Computed values

Ba2CuTeO6 (C2/m) was studied in rVV10, where its spin moment of Cu equals 0.53 μB. Within LDA, Ba2Cu3O4Cl2 (I4/mmm, no. 139) is found to have a volume of 18 Å³ per atom. Experiment gives it a volume of 19.10 Å³/atom (diffraction). pyrite-type RhSe2 was studied in vdW-DF2, where its net moment equals 0.0 μB per atom. rock-salt NaBr (Fm-3m, no. 225) was studied in PBEsol (remark: of the electrons alone, at long wavelengths), where its refractive index equals 1.71 and its birefringence equals 0.000. As measured, NaBr (Fm-3m) has a refractive index of 1.64 (single crystal, at 589.3 nm). Within PBEsol, KBaB5O9 (P21/c) is found to have an energy of formation of -2.6 eV per atom. Within PBE, orthoferrite SmFeO3 (Pnma, no. 62) is found to have an energy of formation of -2.4 eV per atom. When SmFeO3 (Pnma) is measured, the formation enthalpy is -1355 kJ/mol (298.15 K, solid-state electrochemical cells and DSC). Zr5Ge3 (P63/mcm) was studied in vdW-DF2, where its energy of formation equals -0.6 eV per atom. Within RPBE, Ni3Si (Pm-3m) is found to have an energy of formation of -0.4 eV per atom. In experiments on Ni3Si (Pm-3m), the formation enthalpy is -149 kJ/mol (298 K). Ca3Cr2Si3O12 (Ia-3d, no. 230) was studied in r2SCAN+rVV10, where its elastic constant C33 equals 318 GPa, its elastic constant C44 equals 86.9 GPa and its elastic constant C66 equals 86.9 GPa. Experimentally, Ca3Cr2Si3O12 (Ia-3d) has a C44 of 84 GPa (uvarovite, garnet, single crystal, 298 K). Within PBE, PbTaSe2 (P-6m2) is found to have a volume of 25 Å³ per atom. As measured, it has a volume of 23.96 Å³/atom (diffraction). Within PBEsol, cyanospinel K2Zn(CN)4 is found to have a lattice constant a of 12.466 Å. Experimentally, it has a = 12.54 Å (spinel). Within r2SCAN, rock-salt CsF (Fm-3m) (on the r2SCAN+D4 structure) is found to have an electronic permittivity of 2.28. In experiments on it, the electronic permittivity is 2.16 (293 K). Within r2SCAN, BaMnF4 (Cmc21) is found to have a volume of 16 Å³ per atom. Experimentally, BaMnF4 (Cmc21) has a volume of 15.93 Å³/atom (255 K, diffraction). Within HSEsol, Rb2CuCl4 (Cmce, no. 64) is found to have an energy of formation of -1.5 eV per atom. cattierite (CoS2) was studied in rev-vdW-DF2, where its energy of formation equals -0.5 eV per atom. In the lab, it shows a formation enthalpy of -153.2 kJ/mol (298 K). Within r2SCAN+D3, β-GeS2 (P21/c) is found to have a volume of 26 Å³ per atom. In experiments on GeS2 (P21/c), the volume is 25.78 Å³/atom (diffraction). Ca2CuO3 (Immm, no. 71) was studied in r2SCAN+U, where its energy of formation equals -2.5 eV per atom. Within SCAN, alpha-Sm is found to have a lattice constant a of 3.625 Å and a lattice constant c of 26.060 Å. In experiments on it, a = 3.629, c = 26.207 Å (αSm type (rhombohedral), 297 K). Within HSE06+D3, beta-K3AlF6 is found to have an energy of formation of -3.4 eV per atom. When K3AlF6 (tetragonal, I41/a) is measured, the formation enthalpy is -3326.3 kJ/mol, or -3.4475 eV/atom (298 K). Within HSE06+D3, hexagonal perovskite Ba5Nb4O15 is found to have a calculated band gap of 4.3 eV. In experiments on it, the band gap is 3.85 eV (layered perovskite). Within revPBE+D3, MnGeAs2 (I-42d, no. 122) is found to have a calculated band gap of 0.6 eV. AuCu3-type YPt3 was studied in revPBE+D3, where its lattice constant a equals 4.050 Å. In the lab, YPt3 (Pm-3m) shows a = 4.075 Å (ordered Cu3Au type). MnSO4 (Cmcm) was studied in SCAN (remark: in its own antiferromagnetic order), where its net moment equals 0.0 μB per atom. bcc Li was studied in RPBE, where its lattice constant a equals 3.480 Å. When Li (Im-3m) is measured, a = 3.5 Å (bcc, 298 K).